formula; symmetry; case; functional; remark; calculated band gap Eg [eV]; experiment
barium nickelate (BaNiO3); P63mc, #186; -3% uniaxial strain parallel to [11-20]; PBEsol+DMFT; -; 1.78; -
LaNbO4; Cmc21; -; r2SCAN+rVV10; -; 3.40; LaNbO4 (monoclinic fergusonite, C2/c): band gap 4.35 eV (powder, UV-vis diffuse reflectance)
ordered Zn0.5Hg0.5Se; P3m1, #156; -; HSE; -; 0.61; -
VAg3Cu2; P4/mmm, #123; -; WC; "not the ground state; doubtful"; 0.00; -
Ti4TaV3Mn2; Amm2, #38; -; HSE12s; -; 0.00; -
Cd4Co; I4/m, #87; biaxial ε∥ = +1.5%, (001) plane; HSEsol; -; 0.00; -
CsSnTlCl6; P312, #149; -; HSE; -; 2.33; -
Rh5Pt; P4/mmm, #123; -; HSE12s+SOC; -; 0.00; -